According to r2SCAN meta-GGA, the Pd₅Au₄In(010) surface (Cmmm, #65) (slab: large) has a r2SCAN-calculated oxygen adsorption energy ΔE_O of 2.68 eV, an E_ads of OOH (r2SCAN) of 4.31 eV and a r2SCAN adsorption energy of O relative to that of OOH of -1.63 eV. According to r2SCAN meta-GGA, the CaTe(202̄3) surface (P6₃/mmc, #194) has a surface energy of 0.57 J m-2. At the r2SCAN+rVV10 level, the Rb₂Au(011̄2) surface (P3̄m1, #164) shows a surface energy of 0.16 J m-2. At the HSE06 hybrid DFT level, NaPb₁₄GdTe₂₄ (P1, #1) shows a computed energy gap of 0.86 eV. According to r2SCAN+U, the Cu₃Mn₂Ta₂O₁₂(100) surface (Pn3̄, #201) has a surface energy of 1.76 J m-2. At the a learned potential, on slabs that it relaxed and DFT didn't level, Al2TeO6 (P42/mnm) (face: (0 0 1)) shows a Wulff-averaged surface energy from slabs optimized by a machine learning interatomic potential without DFT relaxation of 1.78 J m-2, a Wulff area fraction of the main facet family from slabs relaxed with a machine-learning potential but not with DFT of 73 %, an equilibrium morphology flatness from MLFF-optimised slabs without DFT re-optimisation of 1, a Wulff shape elongation (MLIP-relaxed slabs, no DFT relaxation) of 1.28, an equilibrium morphology sphericity (slabs optimised by ML potential, not by DFT) of 0.91 and an area fraction of {001} facets in the Wulff shape (MLIP-relaxed slabs, no DFT relaxation) of 9 %. At the r2SCAN meta-GGA level, zinc-blende PdH shows a V/N of 9.3 Å^3/atom. In experiments on PdH (Fm-3m), the volume is 8.52 Å³/atom (diffraction). At the r2SCAN meta-GGA level, Ta₃Nb₃Pb₂ (P4mm, #99) shows a formation energy from the elements of 0.11 eV atom⁻¹. According to r2SCAN meta-GGA, the Cs₂Rh₂Cu₄P₅(001) surface (I4/mmm, #139) has a surface energy of 0.36 J m-2. According to HSE06 hybrid DFT, Sr₃MgGeTe₂ (P4/nmm, #129) has a computed energy gap of 0.08 eV. At the r2SCAN meta-GGA level, K₃YIr₆O₁₉ (R3, #146) shows a formation energy from the elements of -1.23 eV atom⁻¹. According to r2SCAN meta-GGA, ZrAl3-type MnPd₃ has a V/N of 14.9 Å^3/atom. Experimentally, MnPd3 (I4/mmm) has a volume of 14.83 Å³/atom (diffraction). At the DFT (PBEsol) level, Zr₆Ru₄In₃ (I4/mmm, #139) shows a V/N of 18.9 Å^3/atom. At the r2SCAN+rVV10 level, BaAg2TiS4 (I222) shows a bulk modulus K of 46 GPa. According to r2SCAN+rVV10, anti-Th3P4-type La₄Sb₃ has a formation energy from the elements of -1.34 eV atom⁻¹. When it is measured, the formation enthalpy is -832.1 kJ/mol, or -1.232 eV/atom (300 K, direct-reaction isoperibol calorimetry). According to r2SCAN meta-GGA, LaB6 (Pm-3m) has a bulk modulus K of 180 GPa. When it is measured, the bulk modulus is 163.2 GPa (single crystal, 300 K, derived from measured elastic constants, sound velocity).